DFT-LDA gives orthorhombic SnPtO4 in Cmmm, orthorhombic a calculated band gap of 0.00 eV.

r2SCAN+D3(BJ)-ATM gives hexagonal Ti4In3 in P63/m, hexagonal a calculated band gap of 0.00 eV.

HSE06 hybrid DFT predicts that Cr4AgZnTe2Se6 in R3m has a calculated band gap of 0.00 eV.

HSE06 hybrid DFT predicts that the tetragonal NaLi2CrO4(100) surface in I-42m, tetragonal (thickness t = 7.5 Å) (remark: doubtful) has a calculated band gap of 1.11 eV.

DD-RSH-CAM gives orthorhombic BaSrMgS2Br2 in Cmcm, orthorhombic a calculated band gap of 4.27 eV.

r2SCAN meta-GGA gives rhombohedral CuGePS in R3m, rhombohedral (remark: doubtful: the gap is so narrow that the bands may be crossed or inverted) a calculated band gap of 0.04 eV.

vdW-DF-cx gives a (010) film of PdNiSn (about 9 Å thick (on the ordered crystal's own axes)) a calculated band gap of 0.00 eV.

HSE06+D3 predicts that an atomically thin sheet of monoclinic RhBr3 (rhodium bromide) in C2/m, monoclinic (1 monolayer) has a calculated band gap of 2.97 eV.

HSE03 predicts that hexagonal Mg2RhSi in P63/mmc, hexagonal has a calculated band gap of 0.00 eV.

HSE06 hybrid DFT predicts that the (010) surface of MgZn2S3 in Imm2 (5.8 Å film) has a calculated band gap of 3.73 eV.

SOGGA predicts that the (001) surface of SrIrSi in P213 (6.4 Å film) has a calculated band gap of 0.00 eV.

HSE06 hybrid DFT predicts that the cubic Rb2NaRhF6(110) surface in Fm-3m, cubic (thickness t = 12.0 Å) has a calculated band gap of 3.99 eV.

r2SCAN meta-GGA predicts that the (001) surface of Mg5YAg6 in P2/m (7.1 Å film) has a calculated band gap of 0.00 eV.

As measured, SrZn2P2 (P-3m1) has a band gap of 1.7 eV (powder, diffuse reflectance). DFT (PBEsol) predicts that trigonal SrZn2P2 in P-3m1, trigonal has a calculated band gap of 0.72 eV.

DFT (PBEsol) gives the tetragonal BaCdAsF(100) surface in P4/nmm, tetragonal (thickness t = 13.1 Å) a calculated band gap of 0.96 eV.

HSE06 hybrid DFT gives the monoclinic K5AuCl4(010) surface in C2/m, monoclinic (thickness t = 8.9 Å) a calculated band gap of 3.81 eV.

HSE06 hybrid DFT gives a film, in (110) orientation, of YPtPdIn (ca. 12 Å thick, outermost indium exchanged for aluminum) a calculated band gap of 0.00 eV.

HSE06 hybrid DFT gives Pb6STe5 in P-3m1 a calculated band gap of 1.03 eV.

HSE06 hybrid DFT predicts that the orthorhombic YPdGe2(001) surface in Cmcm, orthorhombic (thickness t = 6.4 Å) has a calculated band gap of 0.00 eV.

HSE06 hybrid DFT gives monoclinic Ag7AuGa2Sb in Cm, monoclinic a calculated band gap of 0.00 eV.

HSE06 hybrid DFT gives triclinic K3ScH5F in P1, triclinic a calculated band gap of 4.42 eV.

DFT-LDA predicts that Mn3Ni2 in P4/mmm has a calculated band gap of 0.00 eV.

HSE06 hybrid DFT gives the monoclinic SrOsO3(001) surface in C2/m, monoclinic (thickness t = 16.4 Å) a calculated band gap of 0.45 eV.

HSE06 hybrid DFT predicts that the tetragonal TiWN(110) surface in I41md, tetragonal (thickness t = 6.0 Å) has a calculated band gap of 0.00 eV.